Computed values

We ran DFT (PBE) on monoclinic AlGa₃P₄ [#8] (+3% biaxial strain in the (001) plane) and found that its hole mass (harmonic mean over directions) is 0.240 m_e, its energy relative to the unstrained cell is 17.00 meV/atom and its mean in-plane stress, positive in tension is 4.183 GPa. When rhombohedral MoW₂N₃ [#155] (R32 order with 58% unlike pairs) is calculated with PW91, the density of states within about 0.4 eV of the Fermi level is 0.531 states/eV per atom. We ran DFT (PBEsol) on rocksalt YAs [#225] and found that its bulk modulus is 83 GPa. We ran DFT (PBEsol) on cubic MoK₂Cl₆ [#225] (+2.25% biaxial strain in the (111) plane, other dimensions held) and found that its density of states within about 0.2 eV of the Fermi level is 0.579 states/eV per atom, its spin polarisation near the Fermi level is 100 %, its largest spin moment on one atom is 1.564 μB, its energy relative to the unstrained cell is 1.164 meV/atom and its mean in-plane stress, positive in tension is 0.773 GPa. When hexagonal InNi₄Ge [#187] is calculated with DFT (PBE), the volume is 13.1 Å³ per atom. When Ag2BiGaO4 [P-3m1] is calculated with HSE06@PBE, the computed smallest direct gap is 2.642 eV. When orthorhombic AlPbCuAs₂ [#47] is calculated with DFT (PBE), the energy of formation is 0.18 eV per atom. We ran DFT (PBEsol) on monoclinic Sn₃In₂Ag₂Au₃ [#12] and found that its volume is 22.6 Å³ per atom. We ran DFT (r2SCAN) on rock-salt HfN [Fm-3m] and found that its elastic constant C44 is 127.6 GPa, its Poisson's ratio (Hill average) is 0.258, its longitudinal speed of sound in a polycrystal is 6.090 km/s, its transverse speed of sound in a polycrystal is 3.477 km/s and its elastic Debye temperature is 510.0 K. Experimentally, HfN (Fm-3m) has a C44 of 150 GPa (295 K, neutron scattering), a Poisson's ratio of 0.25 (cubic) and a Debye temperature of 421 K (B1, calorimetric, computed per mole of metal atoms, not per mole of all atoms, low-temperature specific heat). When a sheet of LaOBiS2 (+1.6% biaxial strain in its plane) is calculated with HSE06@PBE, the ionization potential is 5.66 eV. We ran PET-OMat-S (machine-learned potential) on RhAl3 [P4/mmm] (remark: without LO-TO splitting) and found that its top optical phonon is 302 cm⁻¹. We ran DFT (PBEsol) on trigonal Mn₄Hg₂Se₅Te [#156] and found that its density of states within about 0.4 eV of the Fermi level is 0.325 states/eV per atom, its spin polarisation near the Fermi level is -66.76 % and its largest spin moment on one atom is 4.346 μB.